{"formula": "monoclinic ordered Ga1.5Al0.5O3", "sg": "No. 8", "case": "uniaxial strain ε = -1% along [010]", "xc": "HSE06@PBE", "computed smallest direct gap [eV]": 4.572, "expt.": "Ga1.5Al0.5O3 (alloy, monoclinic beta, C2/m): band gap 5.15 eV (film, XPS energy loss onset)"}
{"formula": "tetragonal Ag9InSnSb", "sg": "No. 99", "case": "uniaxial strain ε = +1.6% along [110]", "xc": "PBE", "computed band gap [eV]": 0.00}